Simulation summary

GGA-PBEsol gives wurtzite ZnSe [P6₃mc] a wavenumber of the lowest-lying optical phonon at the Brillouin zone centre (negative if imaginary) of 53.25 cm⁻¹.
GGA-PBEsol gives HfRh3 [Pm-3m] a wavenumber of the lowest-lying optical phonon at the Brillouin zone centre (negative if imaginary) of 136.5 cm⁻¹.
CHGNet 0.3.0 (machine-learned potential) gives FeSi-type RuSi (biaxial ε∥ = +1.5%, (001) plane) a wavenumber of the lowest-lying optical phonon at the Brillouin zone centre (negative if imaginary) of 68.73 cm⁻¹.
MACE-MPA-0 (machine-learned potential) gives AlCo₂Ru [Fm3̄m] a wavenumber of the lowest-lying optical phonon at the Brillouin zone centre (negative if imaginary) of 131.6 cm⁻¹.
DFT-LDA predicts that MgZnO2 [R-3m] (-1% biaxial strain in the (0001) plane) has a wavenumber of the lowest-lying optical phonon at the Brillouin zone centre (negative if imaginary) of 176.4 cm⁻¹.
GGA-PBE predicts that cubic SrF2 [Fm-3m] (at 2 GPa) has a wavenumber of the lowest-lying optical phonon at the Brillouin zone centre (negative if imaginary) of 210.8 cm⁻¹ and a ⟨ε∞⟩ of 2.236. Experiment gives SrF2 (fluorite, Fm-3m) at ambient pressure an electronic permittivity of 2.08.
MACE-MPA-0 (machine-learned potential) gives AlGa₅P₅As [Cm] a wavenumber of the lowest-lying optical phonon at the Brillouin zone centre (negative if imaginary) of 62.21 cm⁻¹.
DFT-LDA gives a freestanding sheet of GaInSe₂ a wavenumber of the lowest-lying optical phonon at the Brillouin zone centre (negative if imaginary) of 44.38 cm⁻¹.
PET-OMat-S (machine-learned potential) gives Pb2CaWO6 [Fm-3m] a wavenumber of the lowest-lying optical phonon at the Brillouin zone centre (negative if imaginary) of -181.7 cm⁻¹.
rVV10 predicts that GeBi₃SbSe₇ [P3m1] has a wavenumber of the lowest-lying optical phonon at the Brillouin zone centre (negative if imaginary) of -26.52 cm⁻¹.
GGA-PBEsol gives beta′-AgMg (biaxial ε∥ = -0.75%, (111) plane) a wavenumber of the lowest-lying optical phonon at the Brillouin zone centre (negative if imaginary) of 208.2 cm⁻¹.
PBE+D3(BJ) gives WZrS4 [P-6m2] a wavenumber of the lowest-lying optical phonon at the Brillouin zone centre (negative if imaginary) of 24.08 cm⁻¹.
GGA-PBEsol predicts that TiHfSn₂O₆ [Amm2] has a wavenumber of the lowest-lying optical phonon at the Brillouin zone centre (negative if imaginary) of -99.62 cm⁻¹.
GGA-PBEsol predicts that PbSnMgBr₆ [P312] (at a pressure of 6 GPa) has a wavenumber of the lowest-lying optical phonon at the Brillouin zone centre (negative if imaginary) of -26.00 cm⁻¹, a ⟨ε∞⟩ of 5.943 and a n_avg (long-wavelength limit, mean over directions) of 2.438.
GGA-PBEsol gives wurtzite BeSe [P63mc] a wavenumber of the lowest-lying optical phonon at the Brillouin zone centre (negative if imaginary) of 94.91 cm⁻¹ and a ⟨ε∞⟩ of 6.121. In experiments on BeSe (F-43m), the electronic permittivity is 6.1.
PET-OMAD-S (machine-learned potential) gives PtIrSi₂ [Pmn2₁] a wavenumber of the lowest-lying optical phonon at the Brillouin zone centre (negative if imaginary) of 58.77 cm⁻¹.